DFT results

indium aluminum nitride InAlN2 in P3m1, no. 156, (11-20) facet, 8.3 Å slab by r2SCAN meta-GGA -> surface energy γ 1.49 J/m^2
(11-20)-oriented Cd2SSe surface in R3m, no. 160, 4.2 Å slab by DFT (PBEsol) -> computed smallest direct gap 2.000 eV
Ni-Cu-Al compound NiCuAl5 in R3m, no. 160 by DFT (PBE) -> DOS near EF (about ±0.4 eV) 0.384 states/eV per atom
FeSi-type PtGa by DFT (PBE) (remark: doubtful) -> DOS near EF (about ±0.4 eV) 0.221 states/eV per atom
niobium nitride Nb4N5 in I4/m, no. 87, (001) facet, 8.6 Å slab by DFT (PBEsol) -> work function 3.47 eV
CdSnP2 in R3m, Te substituting for P (next to 3 Cd and 1 Sn), 7.14% Te by DFT (PBEsol) -> lattice parameter a 4.223 angstrom, c-axis length 20.25 angstrom, mean distance between the dopant and its 4 nearest neighbours 2.794 angstrom, volumetric strain based on volume per atom 2.953 %
VMoH in Cm, (010) surface, 7.9 Å film by AM05 -> surface energy γ 3.04 J/m^2
PtPb4 in Ccce, (001) surface, 6.7 Å film by optB88-vdW -> DOS near EF (about ±0.2 eV) 0.648 states/eV per atom
Al-Ni-Ag compound Al4Ni3Ag in R-3m, no. 166 by DFT (PBE) -> C33 294.3 GPa, C44 57.27 GPa, highest zone-center phonon frequency of the computed cell 392.4 1/cm, formation energy referenced to the R-3m phases of AlAg and AlNi 58.59 meV per atom, νH 0.298, polycrystalline longitudinal elastic wave velocity vl 5.940 km/s
tantalum niobium oxide TaNbO5 in P21/m, no. 11, (010) facet, 7.7 Å slab by DFT (PBE) -> average nearest-neighbor distance 1.862 angstrom, extent of the slab's atomic coordinates along the surface normal 6.314 angstrom, shortest interatomic distance 1.813 angstrom
Mg4AlIn3P4O20 in P1 by DFT (PBEsol) -> avg. distance from In to its 4 NNs 2.035 angstrom
magnesium chromium oxide MgCr2O4 in I41/amd, no. 141, Ag on the Mg site, on 1 of 4 sublattice sites by LAK (remark: doubtful) -> net μ_spin per cell 0.000 μB, maximum site-projected spin moment 2.802 μB
gallium aluminum arsenide GaAl4As5 in Imm2, no. 44, (100) facet, 6.1 Å slab by RPBE -> ionization energy 5.13 eV
copper tantalum sulfide CuTaS3 in Pnma, no. 62, Nb on the Ta site, on 1 of 8 sublattice sites by r2SCAN meta-GGA -> lattice parameter a 9.548 angstrom, lattice parameter b 3.513 angstrom, c-axis length 11.89 angstrom, mean distance between the dopant and its 8 nearest neighbours 2.571 angstrom, volumetric strain based on volume per atom -0.059 %
HfZrGe2O8 in I-4m2, no. 119 by MS2 -> computed Eg 4.46 eV
indium gallium nitride InGaN2 in R-3m, no. 166 by DFT (PBEsol) -> atomic volume 11.0 Å³/atom
RhGe in Pnma, (001) surface, 12.9 Å film by CHGNet 0.3.0 (machine-learned potential) -> surface energy γ 0.79 J/m^2
Ru-Pt-Ni-Al compound Ru2Pt2NiAl5 in P4mm, no. 99, (110) facet, 4.4 Å slab by r2SCAN meta-GGA -> work function 4.86 eV
bct Sn in I4/mmm by DFT (PBE) -> ρ0 × λ (∥ c) 6.797 10⁻¹⁶ Ω m²
CuPt-ordered AlGaAs2 in R3m, (11-20) surface, 8.0 Å film by HSE06@PBE -> computed smallest direct gap 2.133 eV
alpha-PtO2 in P-3m1, no. 164, freestanding sheet, N = 3 layers by LDA (VWN) -> computed Eg 1.38 eV [measured: PtO2 (P-3m1): band gap = 1.3 eV (film, optical)]
In3GaSe3S in P3m1, neutral In vacancy (site 1 of 3), 32-atom cell, from the pure elements by PET-OMat-S+D3(BJ) (machine-learned potential) -> E_form 2.33 eV
In2Sb6Se6Te5S, sheet by DFT (PBEsol) -> E_mix (reference: InSb3Se3Te3 and InSb3Se3S3 sheets of the same type) 13.25 meV per atom
bismuth indium selenide BiInSe3 in C2/m, no. 12, freestanding sheet, 1-layer by r2SCAN+D3(BJ) (remark: doubtful: it includes the strain energy of another functional's geometry) -> ΔHf -0.50 eV atom⁻¹